Crystal; Symmetry; System; Functional; Remark; Calculated band gap [eV]; lab value
MgRhIn2; Fm-3m; -; BEEF-vdW; -; 0.00; -
WOsB4; P-6m2; -; r2SCAN; -; 0.00; -
BAs; P6_3mc, no. 186; -; HSE06; -; 1.91; BAs (cubic (zinc blende), F-43m): band gap 1.82 eV (single crystal, 300 K, UV-visible absorption)
1T-LiTiS2; P-3m1, no. 164; -; r²SCAN+rVV10; -; 0.00; -
thorium tin iodide (ThSnI6); P-31c, no. 163; -; HSE06; -; 3.32; -
CaSnO3; Pnma; start: r²SCAN; GW (G0W0@r²SCAN); -; 4.76; optical gap 4.44 eV (at an unstated temperature)
yttrium magnesium indium oxide (Y10Mg11In12O44); P-1, no. 2; -; r2SCAN; -; 2.73; -
antifluorite K2O; Fm-3m, no. 225; -; HSE06; -; 3.15; -
tantalum beryllium boride (Ta3BeB5); R32, no. 155; -; r2SCAN; -; 0.00; -
Ca-Pt compound Ca2Pt; P-62m, no. 189; -; r2SCAN; -; 0.00; -
cubic ZrO2; -; -; HSE06; -; 5.00; band gap 5.8 eV (cubic fluorite, indirect)
Ti-Ir-Be compound TiIr2Be2; I4/mmm, no. 139; -; r2SCAN; -; 0.00; -
PON; Cc; -; r2SCAN; -; 5.77; -
Li7AlTa2O10; P-1; -; r2SCAN; -; 5.20; -
La-Lu compound La4Lu; I4/m, no. 87; -; r²SCAN+rVV10; -; 0.00; -
RbSn2Te2Cl; Pmn2_1, no. 31; -; HSE06; -; 1.07; -
α-WB; I4_1/amd, no. 141; -; r2SCAN; -; 0.00; band gap 0 eV (a metal, no gap)
Th3O4NF; Imm2; -; HSE06; -; 4.77; -
SrSI; P2_1/c, no. 14; -; rev-vdW-DF2; -; 2.05; -
Al2GeSiSe6; P1, no. 1; -; HSE06; -; 2.53; -
orthorhombic TlI; -; -; HSE06; -; 2.62; band gap 2.8 eV
yttrium tungsten nitride (YWN3); Cc, no. 9; -; r2SCAN; -; 1.68; -
NiPtBi2; Pmma; -; r2SCAN; -; 0.00; -
yttrium gallium fluoride (YGaF6); R-3, no. 148; -; r²SCAN+rVV10; -; 7.76; -
KBr; P42/mmc; -; r2SCAN; -; 4.19; KBr (phase not stated): band gap 7.4 eV (from Wannier series limit, n=1 and 2 lines, optical exciton series)
HgAl2O(BO3)2; R32, no. 155; -; HSE06; -; 4.24; -
cadmium beryllium telluride (Cd4BeTe5); Imm2, no. 44; -; an optimally tuned hybrid with spin-orbit coupling; -; 1.92; -
thulium nickel germanide (TmNi2Ge2); I4/mmm, no. 139; -; PBEsol; 4f levels left out; 0.00; -
Li2SiO3; Cmc2_1, no. 36; -; GW (G0W0@r²SCAN); -; 8.93; -
sodium yttrium oxide (NaYO2); R-3m, no. 166; -; r2SCAN; -; 5.15; -
tetragonal CuI; -; -; HSE06; -; 2.92; CuI (γ, F-43m): band gap 3.1 eV (direct)
SnCO3; R-3c, no. 167; -; HSE06; -; 3.93; -